Calculated properties

Formula & Space group & System & Theory & Remark & Result & lab value \\
\hline
HfTa3C4 & Pmmm & - & PET-OMat-S (machine-learned potential) & - & softest optical mode frequency at q = 0 (negative if unstable) 81.64 1/cm & - \\
W4S7Se & P3m1 & - & PBE+D3(BJ) & - & softest optical mode frequency at q = 0 (negative if unstable) 19.68 1/cm; mean clamped-ion dielectric constant 11.87 & - \\
Pd3Si2 & P-6m2 & - & PBEsol & - & softest optical mode frequency at q = 0 (negative if unstable) -90.34 1/cm & - \\
ZnTe & P6422 & - & Stillinger-Weber (force field) & doubtful: it relaxed to a cell whose proportions differ from the given one's by over 8% & softest optical mode frequency at q = 0 (negative if unstable) 58.48 1/cm & - \\
Ga$_{3}$In$_{4}$N$_{7}$ & No. 160 & - & PET-OMat-S (machine-learned potential) & - & softest optical mode frequency at q = 0 (negative if unstable) 43.72 1/cm & - \\
PbMg$_{4}$P$_{2}$Sb$_{2}$ & No. 123 & - & MACE-MPA-0 (machine-learned potential) & - & softest optical mode frequency at q = 0 (negative if unstable) -42.10 1/cm & - \\
Cd$_{2}$SeTe & No. 160 & - & PET-MAD-S 1.6+D3(BJ) (machine-learned potential) & - & softest optical mode frequency at q = 0 (negative if unstable) 32.07 1/cm & - \\
GaSc$_{2}$N$_{3}$ & No. 164 & - & PBE & - & softest optical mode frequency at q = 0 (negative if unstable) 108.7 1/cm; mean clamped-ion dielectric constant 9.708 & - \\
ZnMnO$_{2}$ & No. 26 & - & rigid-ion Morse (force field) & - & softest optical mode frequency at q = 0 (negative if unstable) 83.40 1/cm & - \\
GaInAsSb & No. 25 & +1.5% biaxial strain in the (001) plane & PET-OMAD-S (machine-learned potential) & - & softest optical mode frequency at q = 0 (negative if unstable) 49.96 1/cm & - \\
FeTa$_{2}$Hf & No. 123 & - & PET-OMat-S (machine-learned potential) & - & softest optical mode frequency at q = 0 (negative if unstable) 90.08 1/cm & - \\
titanium monosilicide & No. 65 & -0.8% biaxial strain in the (010) plane & PBE & - & softest optical mode frequency at q = 0 (negative if unstable) 128.9 1/cm & - \\
InCu3O2 & R-3m & at 5 GPa & PBEsol & - & softest optical mode frequency at q = 0 (negative if unstable) 68.61 1/cm & - \\
lime (calcia) & - & +3% biaxial strain in the (001) plane, other dimensions held & PBE & - & softest optical mode frequency at q = 0 (negative if unstable) 190.2 1/cm; mean clamped-ion dielectric constant 3.772 & unstrained CaO (Fm-3m): electronic permittivity 3.28 (square of refractive index) \\
beta-NaFeO2-type magnesium silicon nitride & - & +1.2% uniaxial strain along [010] & PBEsol & - & softest optical mode frequency at q = 0 (negative if unstable) 213.9 1/cm & - \\
2H-SiC & P63mc & - & PBEsol & - & softest optical mode frequency at q = 0 (negative if unstable) 253.4 1/cm; mean clamped-ion dielectric constant 7.156 & electronic permittivity 6.84 (along c, long-wavelength limit of Cauchy fit to measured indices) \\
ZnPbTe$_{2}$ & No. 115 & - & PET-MAD-S 1.6+D3(BJ) (machine-learned potential) & - & softest optical mode frequency at q = 0 (negative if unstable) 27.68 1/cm & - \\
Ga4TeSeS2 & P3m1 & -2.4% biaxial strain in the (0001) plane & PBE+D3(BJ) & - & softest optical mode frequency at q = 0 (negative if unstable) 21.70 1/cm & - \\
Pb2SnSe2Te & Immm & - & MACE-MPA-0 (machine-learned potential) & - & softest optical mode frequency at q = 0 (negative if unstable) -35.93 1/cm & - \\
SiGe & No. 119 & +3% uniaxial strain along [110] & Tersoff (force field) & - & softest optical mode frequency at q = 0 (negative if unstable) 141.3 1/cm & - \\
GeSiO$_{4}$ & No. 65 & +2.4% uniaxial strain along [001], other dimensions held & MACE-MPA-0 (machine-learned potential) & - & softest optical mode frequency at q = 0 (negative if unstable) 201.4 1/cm & - \\
ZnN$_{2}$H$_{4}$Se & No. 4 & - & PET-OMAD-S (machine-learned potential) & - & softest optical mode frequency at q = 0 (negative if unstable) 57.39 1/cm & - \\
Ir$_{2}$WTi & No. 123 & - & MACE-MPA-0 (machine-learned potential) & - & softest optical mode frequency at q = 0 (negative if unstable) 68.84 1/cm & - \\
CuPt-ordered AlGaAs$_{2}$ & - & +3% uniaxial strain along [0001] & PBE & - & softest optical mode frequency at q = 0 (negative if unstable) 68.92 1/cm & - \\